phi-AgIn2 (I4/mcm): calculated and measured properties

Volume. Calculations give 22.44 Å³/atom with DFT-r2SCAN, 21.63 Å³/atom with HSEsol, 22.76 Å³/atom with HSE12s, 21.78 Å³/atom with DFT-PBEsol, 23.39 Å³/atom with PET-OMat-S (machine-learned potential), 22.68 Å³/atom with DFT-HSE06, 21 Å³/atom with DFT (LDA), 24.56 Å³/atom with BEEF-vdW, 23.08 Å³/atom with r2SCAN-L, 23.41 Å³/atom with DFT-PBE, 22.55 Å³/atom with HSE12, 21.63 Å³/atom with TM, 22.17 Å³/atom with vdW-DF3-opt1 and 22.42 Å³/atom with HISS. Experiment gives 22.17 Å³/atom (diffraction).

Superconducting temperature. Calculations give 2.8 K with DFT-r2SCAN, 1.4 K with isotropic Eliashberg theory in PBEsol, 3.1 K with r2SCAN, by Allen and Dynes formula, 3 K with r2SCAN, by McMillan's formula and 1.5 K with anisotropic Eliashberg theory in PBEsol. In the lab it is 2.4 K (C16, approximate value) and 2.46 K (Al2Cu type).